Calculated properties

With r2SCAN meta-GGA, we obtain for rhombohedral Zn3RuCd2 (R-3m, No. 166) a calculated E_gap of 0.00 eV.
Calculations on rhombohedral YKSSe (R3m, No. 160) with MACE-MPA-0 (machine-learned potential) yield a bulk elastic modulus of 36 GPa.
Calculations on tetragonal Ni2BaP2 (I4/mmm, No. 139) (+3.6% biaxial strain in the (001) plane, other dimensions held) with HSE06 hybrid DFT (remark: doubtful: it relaxed to a cell whose proportions differ from the given one's by over 8%) yield a density of electronic states g(E) within roughly 0.2 eV on either side of the Fermi level of 0.472 states/eV per atom, an energy relative to the unstrained structure of 30.24 meV per atom and an average in-plane stress (tensile positive) of 6.626 GPa.
With r2SCAN+rVV10, we obtain for monoclinic InRb2CsBr3Cl (Pm, No. 6) an average electron effective mass of 0.68 m_0.
Calculations on orthorhombic In2Rh (Cmc21, No. 36) (+1.5% uniaxial strain along [001]) with DFT (PBEsol) yield a mean atomic volume of 21.8 Å³/atom.
Calculations on orthorhombic Bi6Ca4O13 (Amm2, No. 38) with MACE-MPA-0+D3(BJ) (machine-learned potential) (remark: without LO-TO splitting) yield an ω_max(Γ) of 655 cm⁻¹.
With HSE06 hybrid DFT, we obtain for tetragonal AlAgSe2 (P-4m2, No. 115) a calculated E_gap of 1.82 eV. In the lab, AlAgSe2 (I-42d) shows a band gap of 2.55 eV.
Calculations on NaAg4Cl5 (I4/mmm) with EV93 yield a calculated minimum direct band gap of 3.063 eV.